Calculated properties

Ca2O4Sn (space group Pbam), vanadium-on-Sn substitution, 1-in-4 replacement by HSE06 => computed widest band gap in the vicinity of the Fermi level 3.709 eV, computed gap between the highest occupied and lowest unoccupied levels 3.709 eV, total spin moment m_s of the cell 1 Bohr magnetons, largest on-site spin moment 0.853 Bohr magnetons; vs expt.: undoped Ca2O4Sn (Pbam): band gap 5.05 eV
CaO3Sn (space group R-3), Si-on-Sn substitution, 1-in-8 replacement by DD-r2SCANH => computed widest band gap in the vicinity of the Fermi level 6.072 eV, computed gap between the highest occupied and lowest unoccupied levels 6.072 eV; vs expt.: undoped CaO3Sn (R-3): band gap 4.4 eV (powder, optical absorption)
I4InK2Na (space group P2/m), Br-on-I substitution (next to 1 In, 3 K and 2 Na), 12.5% Br-doped by r2SCAN => computed widest band gap in the vicinity of the Fermi level 3.099 eV, computed gap between the highest occupied and lowest unoccupied levels 3.099 eV
Ba4LiO12Ta3 (space group Im-3m), neutral O vacancy defect (6-fold site), supercell of 40 atoms by HSE06 => computed widest band gap in the vicinity of the Fermi level 2.322 eV, computed gap between the highest occupied and lowest unoccupied levels 1.142 eV